r2SCAN predicts that KRbLaAsSe4 [P2/m] (remark: without LO-TO splitting) has a maximum zone-center phonon frequency (no LO-TO splitting) of 190 cm-1.
TPSSh gives WHfLi2O6 [R-3, rhombohedral] a calculated minimum direct energy gap of 3.966 eV.
r²SCAN+D3(BJ) gives CdPd2Pt2 [Immm, orthorhombic] a volume per atom of 16 Å^3/atom.
In the lab, unstrained Ca3SiO (Pnma) shows a volume of 20.98 Å³/atom (diffraction). PBEsol predicts that Ca3SiO [Imma, orthorhombic] (uniaxial [010] strain of -3.6%) has a volume per atom of 20 Å^3/atom.